Simulation summary

CrVTi4C4 (space group C2/m) by DFT-LDA => lowest optical-branch frequency at the BZ center (negative for an imaginary mode) 180.4 cm⁻¹
ordered In0.5Ga0.5Se (space group P3m1), under biaxial strain of +0.75% in the (0001) plane by r2SCAN+D3(BJ) => hole effective mass mh* harmonically averaged over directions 0.273 m0, energy difference ΔE with respect to the unstrained lattice 0.802 meV atom⁻¹, average in-plane normal stress (+ tensile, − compressive) 0.738 GPa
CSi7 (space group R3) by PET-OMAD-S (machine-learned potential) => volume per atom 15.5 A^3/atom
ordered Mg0.5Zn0.5Se (space group P3m1), P3m1-ordered, unlike-pair fraction 25% by DFT-LDA => density 4.375 g/cc, mean nearest-neighbour distance 2.458 angstrom, lattice parameter along the a axis 4.037 angstrom, c 26.64 angstrom
rock-salt HfC (space group Fm-3m) by r²SCAN => DOS within ~0.2 eV of EF 0.116 states/eV per atom
K2TaNbO6 (space group P4/mmm), +4.5% uniaxial strain along [100], other dimensions held by PET-OMat-S (machine-learned potential) => energy difference ΔE with respect to the unstrained lattice 27.36 meV atom⁻¹, tension-positive uniaxial stress 13.68 GPa
HfSnS2Se2, 2D slab by r²SCAN => mean nearest-neighbour distance 2.579 angstrom, thickness between the outermost atoms 3.030 angstrom, lattice parameter along the a axis 3.718 angstrom, lattice constant b 6.540 angstrom, ⟨dNN⟩ (Hf site, 6-fold coordination) 2.624 angstrom
cubic CsCdCl3 (space group Pm-3m) by PET-OMat-S (machine-learned potential) => volume per atom 30.3 A^3/atom; vs observed: volume = 28.12 Å³/atom (diffraction)
WRe (space group Pm-3m), at 16 GPa by PET-MAD-S 1.6 (machine-learned potential) => volume per atom 14.4 A^3/atom
Ga2YLaO6 (space group P4/mmm) by GGA-PBE => CBM effective mass 0.58 m0
NiTiSi (space group F-43m) by DFT-LDA => volume per atom 13.6 A^3/atom; vs observed: NiTiSi (Pnma): volume = 13.19 Å³/atom (diffraction)
V2TiLiO6 (space group Cm) by GGA-PBEsol => maximum local spin moment 1.454 μ_B
ZrSi5Ge6 (space group C2) by GGA-PBEsol => computed VBM–CBM gap 0.27 eV
MoTaN2 (space group P3m1) by PET-OMat-S (machine-learned potential) => elastic constant C44 25.61 GPa, ν (Hill average) 0.417, polycrystalline longitudinal elastic wave velocity vl 5.428 km s⁻¹, transverse acoustic velocity vT in polycrystalline form 2.044 km s⁻¹, elastic Debye temperature θD 297.0 K
PdNi (space group R-3m), -2% biaxial strain in the (0001) plane by GGA-PBEsol => out-of-plane strain ε⊥ for the (0001) orientation 1.529 %
paraelectric NbLiO3, under biaxial strain of +0.5% in the (0001) plane by SevenNet-0 (machine-learned potential) => energy difference ΔE with respect to the unstrained lattice 0.393 meV atom⁻¹, average in-plane normal stress (+ tensile, − compressive) 1.121 GPa
tetragonal SnK2Br6 (space group P4/mnc) by GGA-PBE => computed VBM–CBM gap 1.57 eV
PbMnPtO4 (space group Pbam) by r²SCAN => total magnetic moment per atom 0.00 μB/atom
SnPbRb2Br6 (space group P4/mmm), same cell size and shape as Rb2PbSnI6 by HSE06@PBE => computed smallest valence-to-conduction band gap at the same k-point 2.308 eV
polar orthorhombic HfO2 (space group Pca2_1), +1.6% [100] uniaxial strain by GGA-PBEsol => computed VBM–CBM gap 4.35 eV; vs observed: unstrained HfO2 (monoclinic, P21/c): band gap = 5.7 eV
WNiO4 (space group P2/c) by revPBE => volume per atom 11.2 A^3/atom; vs observed: volume = 10.65 Å³/atom (diffraction)
SnTiBa2O6 (space group Fm-3m), under biaxial strain of +1.2% in the (001) plane by GGA-PBEsol => density 6.622 g/cc, mean nearest-neighbour distance 2.164 angstrom, shortest O–X distance (X in the first shell) 1.954 angstrom, longest O–X distance (X = first-shell neighbor) 2.100 angstrom, out-of-plane strain ε⊥ for the (001) orientation -0.774 %
CuAg6Co5 (space group P3m1), under biaxial strain of -2.4% in the (10-10) plane by GGA-PBE => c 26.24 angstrom, density 9.784 g/cc, mean nearest-neighbour distance 2.576 angstrom, shortest Cu–X distance (X in the first shell) 2.678 angstrom, longest Cu–X distance (X = first-shell neighbor) 2.772 angstrom, out-of-plane strain ε⊥ for the (10-10) orientation 2.138 %
Mg2Co3Fe3C2 (space group P4mm), +1% [110] uniaxial strain by GGA-PBEsol => volume per atom 10.6 A^3/atom
TaZrC2 (space group P4/mmm) by GGA-PBE => DOS within ~0.2 eV of EF 0.287 states/eV per atom, Fermi velocity averaged over the Fermi surface 7.406 10⁵ m/s
YSc4BN6 (space group P3m1) by r²SCAN => enthalpy of formation -1.47 eV atom⁻¹
rock-salt TiN (space group Fm-3m), [001]–[110] shear strain: +1.5% by GFN1-xTB (tight binding) (remark: without LO-TO splitting) => top zone-centre optical mode 286 cm⁻¹
zinc-blende BP (space group F-43m), -1% uniaxial strain along [110] by CHGNet 0.3.0 (machine-learned potential) => energy difference ΔE with respect to the unstrained lattice 0.202 meV atom⁻¹, tension-positive uniaxial stress -0.596 GPa
lonsdaleite Si, under biaxial strain of -0.75% in the (0001) plane by HSE06@PBE => computed VBM–CBM gap 0.97 eV; vs observed: unstrained Si (4-layer polytype, P63/mmc): band gap = 1.2 eV (optical transmission)
ordered Si0.5Ge0.5 (space group P6_3mc), [11-20]–[1-100] shear strain: +1.5% by GGA-PBE => mean nearest-neighbour distance 2.418 angstrom, shortest Ge–X distance (X in the first shell) 2.419 angstrom, longest Ge–X distance (X = first-shell neighbor) 2.454 angstrom
ordered VGe0.25Sn0.75 (space group Cm) by r2SCAN+rVV10 => volume per atom 19.6 A^3/atom
Ga2In4As3Sb3 (space group P3m1) by GGA-PBEsol => computed VBM–CBM gap 0.00 eV